Calculated properties

formula, space group, system, measured, functional, result
L12 Ni3Fe, Pm-3m, +2.4% biaxial strain in the (110) plane, "unstrained Ni3Fe (Cu3Au type, Pm-3m): saturation moment per atom 1.2 μB (0 K, ordered state)", DFT-PBE, magnetic moment per atom 1.20 μ_B/atom
YTaO4, Cmmm, -, "YTaO4 (P2/c): optical gap 5.1 eV (at an unstated temperature, from absorption and luminescence, on a powder)", GW (G₀W₀@LDA), calculated bandgap 4.50 eV